Simulation summary

According to Boltzmann equation in PET-MAD, on a structure that the potential relaxed and DFT didn't, ZnBeO2 (Pna21, orthorhombic) (temperature: 300) has a coherence fraction κC/κL at 300 K (MLIP, BTE) of 1.72 %, a four-phonon scattering fraction for heat-carrying phonons at 300 K (BTE, MLIP) of 4.3 %, a phonon mean-free-path at a normalised accumulated thermal conductivity of 0.5 at 300 K (Peierls–Boltzmann equation, ML interatomic potential) of 150.4 nm, a lattice thermal conductivity κa at 300 K (Boltzmann transport, ML potential) of 18.36 W/(m K), a MLIP-BTE κl ∥ b at 300 K of 21.59 W/(m K) and a lattice thermal conductivity κL in the c direction at 300 K from the phonon BTE with a machine learning interatomic potential of 22.83 W/(m K). At the Boltzmann equation in PET-MAD, on a structure that the potential relaxed and DFT didn't level, magnesium hafnate (MgHfO3) (R-3, rhombohedral) (temperature: 300) shows a coherence fraction κC/κL at 300 K (MLIP, BTE) of 4.37 %, a four-phonon scattering fraction for heat-carrying phonons at 300 K (BTE, MLIP) of 4.2 %, a phonon mean-free-path at a normalised accumulated thermal conductivity of 0.5 at 300 K (Peierls–Boltzmann equation, ML interatomic potential) of 59.3 nm, a lattice thermal conductivity κa at 300 K (Boltzmann transport, ML potential) of 8.43 W/(m K), a MLIP-BTE κl ∥ b at 300 K of 8.43 W/(m K) and a lattice thermal conductivity κL in the c direction at 300 K from the phonon BTE with a machine learning interatomic potential of 8.68 W/(m K). According to Boltzmann equation in PET-MAD, on a structure that the potential relaxed and DFT didn't, Ag2CdSiS4 (I-4, tetragonal) (temperature: 300) has a coherence fraction κC/κL at 300 K (MLIP, BTE) of 28.69 %, a four-phonon scattering fraction for heat-carrying phonons at 300 K (BTE, MLIP) of 30.5 %, a phonon mean-free-path at a normalised accumulated thermal conductivity of 0.5 at 300 K (Peierls–Boltzmann equation, ML interatomic potential) of 5.5 nm, a lattice thermal conductivity κa at 300 K (Boltzmann transport, ML potential) of 0.52 W/(m K), a MLIP-BTE κl ∥ b at 300 K of 0.52 W/(m K) and a lattice thermal conductivity κL in the c direction at 300 K from the phonon BTE with a machine learning interatomic potential of 0.46 W/(m K). According to Boltzmann equation in PET-MAD, on a structure that the potential relaxed and DFT didn't, Cu2ZnGeTe4 (I-4, tetragonal) (temperature: 300) has a coherence fraction κC/κL at 300 K (MLIP, BTE) of 0.81 %, a four-phonon scattering fraction for heat-carrying phonons at 300 K (BTE, MLIP) of 14.6 %, a phonon mean-free-path at a normalised accumulated thermal conductivity of 0.5 at 300 K (Peierls–Boltzmann equation, ML interatomic potential) of 145.3 nm, a lattice thermal conductivity κa at 300 K (Boltzmann transport, ML potential) of 10.13 W/(m K), a MLIP-BTE κl ∥ b at 300 K of 10.13 W/(m K) and a lattice thermal conductivity κL in the c direction at 300 K from the phonon BTE with a machine learning interatomic potential of 9.72 W/(m K). In experiments on it, the thermal conductivity is 3.8 W/(m K) (295 K, less the electrons' part, lattice part). According to Boltzmann equation in PET-MAD, on a structure that the potential relaxed and DFT didn't, CaAl2SnAs4 (I-42m, tetragonal) (temperature: 300) has a coherence fraction κC/κL at 300 K (MLIP, BTE) of 2.22 %, a four-phonon scattering fraction for heat-carrying phonons at 300 K (BTE, MLIP) of 9.4 %, a phonon mean-free-path at a normalised accumulated thermal conductivity of 0.5 at 300 K (Peierls–Boltzmann equation, ML interatomic potential) of 19.5 nm, a lattice thermal conductivity κa at 300 K (Boltzmann transport, ML potential) of 4.84 W/(m K), a MLIP-BTE κl ∥ b at 300 K of 4.84 W/(m K) and a lattice thermal conductivity κL in the c direction at 300 K from the phonon BTE with a machine learning interatomic potential of 3.30 W/(m K). According to Boltzmann equation in PET-MAD, on a structure that the potential relaxed and DFT didn't, sinoite (disilicon dinitride oxide) (temperature: 300, grain: 20) has a coherence fraction κC/κL at 300 K (MLIP, BTE) of 0.31 %, a four-phonon scattering fraction for heat-carrying phonons at 300 K (BTE, MLIP) of 8.0 %, a phonon mean-free-path at a normalised accumulated thermal conductivity of 0.5 at 300 K (Peierls–Boltzmann equation, ML interatomic potential) of 175.4 nm, a lattice thermal conductivity κa at 300 K (Boltzmann transport, ML potential) of 69.77 W/(m K), a MLIP-BTE κl ∥ b at 300 K of 81.42 W/(m K) and a lattice thermal conductivity κL in the c direction at 300 K from the phonon BTE with a machine learning interatomic potential of 82.84 W/(m K). According to Boltzmann equation in PET-OMat, on a structure that the potential relaxed and DFT didn't, zinc gallate (ZnGa2O4) (Fd-3m, cubic) (temperature: 300) has a coherence fraction κC/κL at 300 K (MLIP, BTE) of 4.00 %, a four-phonon scattering fraction for heat-carrying phonons at 300 K (BTE, MLIP) of 4.0 %, a phonon mean-free-path at a normalised accumulated thermal conductivity of 0.5 at 300 K (Peierls–Boltzmann equation, ML interatomic potential) of 108.4 nm, a lattice thermal conductivity κa at 300 K (Boltzmann transport, ML potential) of 18.53 W/(m K), a MLIP-BTE κl ∥ b at 300 K of 18.53 W/(m K) and a lattice thermal conductivity κL in the c direction at 300 K from the phonon BTE with a machine learning interatomic potential of 18.53 W/(m K). Experiment gives ZnGa2O4 (Fd-3m) a thermal conductivity of 22.1 W/(m K) (single crystal, 295 K, laser flash diffusivity) and a thermal conductivity of 19.46 W/(m K) (polycrystal, 295 K). According to Boltzmann equation in PET-MAD, on a structure that the potential relaxed and DFT didn't, B4 magnesium selenide (temperature: 300) has a coherence fraction κC/κL at 300 K (MLIP, BTE) of 0.19 %, a four-phonon scattering fraction for heat-carrying phonons at 300 K (BTE, MLIP) of 19.4 %, a phonon mean-free-path at a normalised accumulated thermal conductivity of 0.5 at 300 K (Peierls–Boltzmann equation, ML interatomic potential) of 76.3 nm, a lattice thermal conductivity κa at 300 K (Boltzmann transport, ML potential) of 21.68 W/(m K), a MLIP-BTE κl ∥ b at 300 K of 21.68 W/(m K) and a lattice thermal conductivity κL in the c direction at 300 K from the phonon BTE with a machine learning interatomic potential of 25.51 W/(m K).